Computed values

formula, symmetry, system, method, remark, volume [Å³ per atom], measured
Hf₂ZrVO₈, Cmmm, -3.6% equibiaxial strain in (001), DFT-r2SCAN, -, 11, -
RuNi2Si6, P-3m1, -, DFT-PBEsol, -, 14, -
InNbO₄ (indium niobate), P2₁/c, -, DFT-PBE, -, 12, InNbO4 (P2/c): volume = 11.96 Å³/atom (diffraction)
NbTa2, P-3m1, -, revPBE, -, 19, -
rutile FeF2, P42/mnm, +0.5% uniaxial strain along [001], SevenNet-0 (machine-learned potential), -, 13, unstrained FeF2 (P42/mnm): volume = 12.17 Å³/atom (diffraction)
alpha-manganese(II) sulfide, -, -, DFT-PBE, not the ground state; doubtful, 16, volume = 17.82 Å³/atom (diffraction)
Ga₃PSb₂, Imm2, -, r2SCAN+rVV10, -, 25, -
Ga₃AsSb₂, P3m1, -, DFT (LDA), -, 26, -
CrNbS₄, Cmmm, -, DFT-PBEsol, -, 18, -
InAl2BP4, P3m1, -, PBEsol+D3(BJ), -, 19, -
Pb₂SnCd₂Se₅, R3m, -, PW91, -, 27, -
CrMn₂GaN, P4/mmm, -, DFT-PBE, -, 11, -
beta-zinc pyrovanadate, -, under an applied pressure of 6 GPa, PET-OMAD-S (machine-learned potential), -, 11, Zn2V2O7 (C2/m) at ambient pressure: volume = 12.71 Å³/atom (diffraction)
ordered Mg₀.₂₅Cd₀.₂₅Zn₀.₅S, P3m1, -, SevenNet-0 (machine-learned potential), -, 22, -
MoReSe₄, P3̄m1, -, PBE+D3(BJ), -, 19, -
KLaZr2O6, Pmm2, -, MACE-MPA-0 (machine-learned potential), -, 15, -
ordered Si₀.₅Ge₀.₅, P2₁, -, DFT-PBEsol, -, 19, -
ScAlGa2N4, Pm, -, DFT-PBE, -, 12, -
Hf2TaNi2Si3, Cm, -1.6% biaxial strain in the (001) plane, SevenNet-0 (machine-learned potential), -, 15, -
NbMoSe₂Te₂, P6̄m2, under an applied pressure of 1.5 GPa, vdW-DF-cx, -, 23, -
ordered Si₀.₃₇₅Ge₀.₆₂₅, P4̄3m, -1% equibiaxial strain in (001), GFN1-xTB (tight binding), -, 23, -
Ge3Si, P3m1, -, GFN1-xTB (tight binding), -, 24, -
Ge5Si, P3m1, -, DFT-r2SCAN, -, 22, -
CaBe2Ge2-type LaIr₂Si₂, -, -, DFT-PBEsol, -, 17, LaIr2Si2 (I4/mmm): volume = 17.18 Å³/atom (diffraction)
AgBiO2, Pmc21, -, DFT-PBE, -, 17, -
TlCrMn₂O₆, P2₁/c, -, PBE+U, -, 12, -
CaNaO2, P4/mmm, -, SevenNet-0 (machine-learned potential), -, 14, -
Li₂PdCd, Fm3̄m, -, DFT-r2SCAN, -, 15, -
Na₉Sn₄, Cmcm, +1% equibiaxial strain in (001), DFT-r2SCAN, -, 28, unstrained Na9Sn4 (Cmcm): volume = 28.99 Å³/atom (diffraction)
NbRu4MoC6, P-6m2, -, PET-OMat-S (machine-learned potential), -, 10, -
SnCdTe2, P4/mmm, -, PBEsol+D3(BJ), -, 27, -
W₄Mo₃, C2/m, -0.75% uniaxial deformation along [001], PET-OMat-S (machine-learned potential), -, 16, -